Calculated properties

Compound	Symmetry	System	experimental value	Method	Result
orthorhombic Ag₃NbSe₂Te₂	Cmm2	-	-	DD-r2SCANH	theoretical direct band gap 2.570 eV
tetragonal InGa₃Al₂N₆	P4̄m2	-	-	r2SCAN	theoretical direct band gap 1.890 eV
H6O2ICl	R3m	-2% biaxial strain in the (0001) plane	-	HSE06+D3	theoretical direct band gap 5.596 eV; elastic strain energy 1.134 meV atom⁻¹; average in-plane normal stress (+ tensile, − compressive) -0.562 GPa
rhombohedral Zn₃InAlS₆	R3m	keeping the Zn₃GaAlS₆ lattice	-	HSE06+D3(BJ)	theoretical direct band gap 1.166 eV
Cs2AgBiBr6	Fm-3m	+1% biaxial strain in the (001) plane	Cs2AgBiBr6 (Fm-3m): smallest direct gap 2.5 eV (film, optical absorption)	M11	theoretical direct band gap 7.851 eV
monoclinic ordered In₀.₅Ga₀.₅As₀.₂₅P₀.₅Sb₀.₂₅	P2	(100)-plane biaxial strain: -2%	-	MS-PBEl	theoretical direct band gap 0.248 eV
tetragonal NaIn₃P₂Se₂	P4̄m2	-	-	v2-sregTM	theoretical direct band gap 1.013 eV
orthorhombic ordered Hg₀.₅Mg₀.₅Se	Pmc2₁	(001)-plane biaxial strain: +1.2%	-	HSE06	theoretical direct band gap 1.560 eV; elastic strain energy 2.091 meV atom⁻¹; average in-plane normal stress (+ tensile, − compressive) 0.992 GPa
hexagonal GaBNAs	P6̄m2	(0001)-plane biaxial strain: -2%	-	MS0	theoretical direct band gap 0.502 eV
wurtzite CdS	P63mc	+2% uniaxial strain along [0001]	unstrained CdS (P63mc): band gap 2.42 eV	PBEsol	theoretical direct band gap 1.021 eV
monoclinic La₃NOS₂	C2/m	strained +1.5% in shear between [100] and [010]	-	PBE0	theoretical direct band gap 3.647 eV
YIn4P5	I-4m2	-	-	HISS	theoretical direct band gap 1.971 eV; hole effective mass m_h* harmonically averaged over directions 0.416 mₑ